{"formula": "wolframite-type MgWO4", "sg": "P2/c", "measured": "refractive index 1.988 (at 633 nm, least principal value, prism coupler)", "xc": "PBEsol", "minimum optical phonon frequency ω_min at the Γ point (imaginary modes negative) [cm⁻¹]": 100.7, "relative permittivity εr (electronic contribution, averaged over directions)": 4.429, "mean long-wavelength refractive index": 2.104}
{"formula": "rock salt SnSe", "sg": "Fm-3m", "case": "biaxial ε∥ = +0.8%, (001) plane", "xc": "PBE", "strain energy per atom [meV per atom]": 1.474, "avg. in-plane stress (+ = tension) [GPa]": 0.989}
{"formula": "K4Ni3ZnF12", "sg": "Im-3m", "xc": "r2SCAN", "magnetic moment per atom [μ_B/atom]": 0.1}
{"formula": "SnSiO4", "sg": "Cmmm", "xc": "PBE", "minimum optical phonon frequency ω_min at the Γ point (imaginary modes negative) [cm⁻¹]": 142.2}
{"formula": "ordered Ga0.5Al0.5As", "sg": "P3m1", "case": "biaxial ε∥ = +1.2%, (0001) plane", "xc": "r2SCAN", "electron effective mass [m0]": 0.15}
{"formula": "gamma-TaNO", "case": "biaxial ε∥ = +1%, (001) plane", "xc": "PBEsol", "longest center-to-vertex distance in the Ta coordination polyhedron [angstrom]": 2.353, "perpendicular strain ε⊥ along the (001) normal [%]": -0.559}
{"formula": "Ta4PtAl11", "sg": "C222", "xc": "LDA", "E_form [eV per atom]": -0.4}
{"formula": "SrGa2ZrO6", "sg": "R32", "xc": "HSE06@PBE", "calculated minimum direct band gap [eV]": 5.112}
{"formula": "ZrSiO4", "sg": "R-3m", "case": "at 6 GPa", "measured": "ZrSiO4 (I41/amd) at ambient pressure: volume 10.97 Å³/atom (diffraction)", "xc": "PBE", "atomic volume [Å3/atom]": 22}
{"formula": "Te", "sg": "Pm-3m", "case": "[110], [001] shear strain component = +1.5%", "xc": "PBEsol", "avg. NN distance rNN [angstrom]": 3.151, "minimum first-shell distance around Te [angstrom]": 3.151, "longest center-to-vertex distance in the Te coordination polyhedron [angstrom]": 3.152}
{"formula": "NbSeTe", "case": "2D sheet", "xc": "r2SCAN", "remark": "without LO-TO splitting", "highest optical phonon frequency at Γ [cm⁻¹]": 279}
{"formula": "SiO2", "sg": "I41/amd", "measured": "SiO2 (P3121): volume 12.62 Å³/atom (diffraction)", "xc": "SevenNet-0+D3(BJ) (machine-learned potential)", "atomic volume [Å3/atom]": 9}
{"formula": "Cd5SnO6", "case": "sheet", "xc": "HSE06@PBE", "remark": "doubtful", "E_vac − E_CBM [eV]": 3.5}
{"formula": "Mo5B2Si", "sg": "I4/mcm", "case": "pressure: 2.5 GPa", "measured": "Mo5B2Si (I4/mcm) at ambient pressure: volume 12.47 Å³/atom (diffraction)", "xc": "PET-MAD-S 1.6 (machine-learned potential)", "atomic volume [Å3/atom]": 12}
{"formula": "TiSn2S3Se3", "sg": "Cm", "xc": "r2SCAN+rVV10", "theoretical density [g/cm3]": 4.811, "avg. NN distance rNN [angstrom]": 2.553, "lattice parameter along the a axis [angstrom]": 19.27, "lattice parameter b [angstrom]": 3.666, "unit-cell parameter c [angstrom]": 6.045, "conventional unit-cell parameter β [deg]": 90.82}
{"formula": "ZrN", "sg": "P63/mmc", "xc": "LDA+SOC", "electronic density of states near the Fermi level (within about 0.2 eV) [states/eV per atom]": 0.263}
{"formula": "CsCl-type RhIn", "xc": "PBE", "electronic density of states near the Fermi level (within about 0.2 eV) [states/eV per atom]": 0.548, "mean carrier speed at the Fermi energy [10⁵ m/s]": 3.868}
{"formula": "Mo6NiTe8", "sg": "R-3", "xc": "SevenNet-l3i5 (machine-learned potential)", "minimum optical phonon frequency ω_min at the Γ point (imaginary modes negative) [cm⁻¹]": -114.8}
{"formula": "Ta2NbWC4", "sg": "P-6m2", "case": "biaxial ε∥ = -2%, (0001) plane", "xc": "PBEsol", "calculated VBM–CBM gap [eV]": 0.0}
{"formula": "InAs", "sg": "Pa-3", "measured": "InAs (F-43m): volume 27.79 Å³/atom (diffraction)", "xc": "r2SCAN", "atomic volume [Å3/atom]": 26}
{"formula": "GeSi7C7Sn", "sg": "P3m1", "case": "-0.5% axial strain in the [0001] direction", "xc": "PBE", "electronic density of states near the Fermi level (within about 0.4 eV) [states/eV per atom]": 0.134}
{"formula": "ordered Hf0.5Ti0.5S2", "sg": "Pc", "xc": "AM05+U", "mh* (harmonic average over directions) [m0]": 0.309}
{"formula": "BaCu2PI", "sg": "I4mm", "xc": "PW91", "remark": "doubtful: the gap is so narrow that the bands may be inverted", "electron effective mass [m0]": 0.31}
{"formula": "LuMn4Al8", "sg": "I4/mmm", "xc": "PBE", "E_form [eV per atom]": -0.3}
{"formula": "Fe2Pt3Mn3", "sg": "P4mm", "xc": "MACE-MPA-0 (machine-learned potential)", "remark": "without LO-TO splitting", "highest optical phonon frequency at Γ [cm⁻¹]": 205}
{"formula": "Mg3SeTe2", "sg": "P3m1", "case": "biaxial ε∥ = +1%, (0001) plane", "xc": "HSE06@PBE", "calculated minimum direct band gap [eV]": 2.686}
{"formula": "TaNb5N6", "sg": "Imm2", "case": "-3% axial strain in the [001] direction", "xc": "r2SCAN", "lattice parameter along the a axis [angstrom]": 2.981, "lattice parameter b [angstrom]": 17.33, "unit-cell parameter c [angstrom]": 4.958, "theoretical density [g/cm3]": 9.460, "avg. NN distance rNN [angstrom]": 2.199, "minimum first-shell distance around Ta [angstrom]": 2.189}
{"formula": "InAlO3", "sg": "R3m", "xc": "PBE", "remark": "doubtful", "electronic density of states near the Fermi level (within about 0.2 eV) [states/eV per atom]": 0.133}
{"formula": "BAlAs2", "sg": "P3m1", "xc": "PET-OMat-S (machine-learned potential)", "E_form [eV per atom]": 0.0}
{"formula": "SrSnO2", "sg": "R3m", "xc": "PW91", "calculated VBM–CBM gap [eV]": 1.9}
{"formula": "wurtzite AlSb", "sg": "P63mc", "case": "on the lattice of GaSb", "measured": "unstrained AlSb (zincblende, F-43m): shear modulus 31.1 GPa (isotropic polycrystal average), Young's modulus 79.4 GPa (isotropic polycrystal average)", "xc": "PBEsol", "VRH shear modulus G [GPa]": 28.54, "VRH Young's modulus [GPa]": 73.60, "single-crystal elastic constant C11 [GPa]": 100.2, "single-crystal elastic constant C12 [GPa]": 41.41, "single-crystal elastic constant C13 [GPa]": 31.29}
{"formula": "Ag2Cu3NiSn2", "sg": "Pm", "case": "+1.5% biaxial strain in the (100) plane", "xc": "WC", "electronic density of states near the Fermi level (within about 0.2 eV) [states/eV per atom]": 0.388}